DFT results

At the DFT (r2SCAN) level, HPd₈Sn₁₆ (Immm, #71) shows a mean atomic volume of 22.0 A^3/atom.
At the DFT (r2SCAN) level, Ba₆Nb₄O₁₉Ti₄ (Fmm2, #42) shows a mean atomic volume of 13.8 A^3/atom.
According to DFT (r2SCAN), HfMgN₂ (I4₁/amd, #141) has a mean atomic volume of 11.2 A^3/atom.
At the r2SCAN+rVV10 level, Br₁₈Cs₆InPb₅ (P1̄, #2) shows a mean atomic volume of 38.9 A^3/atom.
At the hybrid DFT (HSE06) level, NpO₆V₂ (C2/m, #12) shows a mean atomic volume of 12.1 A^3/atom.
According to DFT (r2SCAN), KTi4GeO2Te2 (Amm2) has a mean atomic volume of 20.3 A^3/atom.
At the DFT (r2SCAN) level, AlCu₃LiO₆Sb (P6̄c2, #188) shows a mean atomic volume of 11.0 A^3/atom.
According to r2SCAN+rVV10, Cu₂Hf₂I₃Pd₁₂ (P4̄m2, #115) has a mean atomic volume of 18.6 A^3/atom.
According to r2SCAN+rVV10, MgMo₂O₁₂Ta₂Ti (Cmmm, #65) has a mean atomic volume of 11.1 A^3/atom.
According to DFT (r2SCAN), GaNaO₄Si (R3, #146) has a mean atomic volume of 13.1 A^3/atom.
According to DFT (r2SCAN), Ni3BeAlSi (P3m1) has a mean atomic volume of 10.5 A^3/atom.
According to DFT (r2SCAN), BeN₂Ti (P3m1, #156) has a mean atomic volume of 8.8 A^3/atom.
Experimentally, KGaO2 (Pbca) has a volume of 15.07 Å³/atom (diffraction). According to DFT (r2SCAN), KGaO2 (Pbca) has a mean atomic volume of 15.0 A^3/atom.
At the optB86b-vdW level, ClF₂Ga (P4/ncc, #130) shows a mean atomic volume of 17.6 A^3/atom.
At the DFT (r2SCAN) level, Ga₂Ge₂O₇ (P2/m, #10) shows a mean atomic volume of 10.1 A^3/atom.
At the DFT (r2SCAN) level, CeLa₂O₁₀Ti₂Y (Pm, #6) shows a mean atomic volume of 14.8 A^3/atom.
According to DFT (r2SCAN), Ge₂ThY (Cmcm, #63) has a mean atomic volume of 25.7 A^3/atom.
According to r2SCAN+rVV10, Cs₂Mg₂SeSi (Pmma, #51) has a mean atomic volume of 31.3 A^3/atom.
At the rev-vdW-DF2 level, MoNb₂O₁₀Ti (P2₁, #4) shows a mean atomic volume of 13.7 A^3/atom.
At the r2SCAN+rVV10 level, HfKO₆TiY (P2₁/c, #14) shows a mean atomic volume of 12.9 A^3/atom.
According to r2SCAN+rVV10, NiGa2Se4 (P-3m1) has a mean atomic volume of 22.5 A^3/atom.
At the DFT (r2SCAN) level, Ge₂Ni₆Tm₃ (Im3̄m, #229) shows a mean atomic volume of 15.0 A^3/atom.
According to DFT (r2SCAN), AgScTe₆TiZr (P312, #149) has a mean atomic volume of 29.1 A^3/atom.
At the DFT (r2SCAN) level, Ta3Ni7Te2 (P-4m2) shows a mean atomic volume of 16.4 A^3/atom.